Crystal  Space group  System  Functional  Result  measured
hexagonal Ta2CN  P63/mmc  -  DFT (r2SCAN)  heat of formation -0.95 eV/atom  -
orthorhombic CsRbBi2  P212121  -  DFT (r2SCAN)  heat of formation -0.51 eV/atom  -
monoclinic Cr3O5  C2/c  -  r2SCAN+U  largest local moment 2.24 μ_B; saturation magnetization 1.18 T; modulus of the electron spin polarization P(EF) 100 %; energy change from FM to the most stable non-FM ordering 15 meV per magnetic atom  -
calcite-type ScBO3  R-3c  -  hybrid DFT (HSE06)  heat of formation -3.18 eV/atom  -
MnAl6C4  P-3m1  (01-11) surface  DFT (r2SCAN)  E_vac − EF 3.70 eV  -
orthorhombic Co4Cr2O9(001)  Pbcn  -  DFT (r2SCAN)  specific surface energy 1.92 J m⁻²  -
tetragonal Be4Sc2CO2N2  I4/mmm  -  DFT (r2SCAN)  magnetic moment 0.00 μ_B/atom  -
CsCu3Se3  Pm-3n  -  DFT (r2SCAN)  density 5.85 g cm⁻³; energy above the lowest-energy combination of other phases -20 meV/atom; atomisation energy per atom 3.40 eV/atom; density of states at the Fermi energy 0.66 per eV per atom  -
rhombohedral Mg3InAsSe3(11-20)  R3m  -  DFT (r2SCAN)  specific surface energy 0.55 J m⁻²  -
monoclinic Os4Te3Se5  Pm  -  hybrid DFT (HSE06)  computed min. direct gap 1.25 eV  -
trigonal Bi2Ti2O7  P32  -  r2SCANh  high-frequency relative permittivity 5.96; frequency of the lowest Γ-point optical mode 16 cm^-1; ω_max(Γ) with LO–TO splitting 813 cm^-1  -
rock-salt CrN  Fm-3m  -  DFT (r2SCAN)  largest local moment 2.33 μ_B; saturation magnetization 0.00 T; energy change from FM to the most stable non-FM ordering -249 meV per magnetic atom  ordered moment 2.4 μB (for Cr, in the orthorhombic phase below the Néel point, by neutron diffraction)
rhombohedral CaZr2O2N2  R-3m  -  hybrid DFT (HSE06)  computed min. direct gap 3.01 eV  -
MgHgCd2S4  I-42m  -  r2SCAN+rVV10  volume per atom 24.5 A^3/atom  -
triclinic Lu4Ti3O12  P-1  -  DFT (r2SCAN)  computed Eg 3.01 eV  -
RaTaO3  Pm-3m  -  DFT (r2SCAN)  density 10.68 g cm⁻³; energy above the lowest-energy combination of other phases 59 meV/atom; atomisation energy per atom 6.62 eV/atom; density of states at the Fermi energy 0.24 per eV per atom  -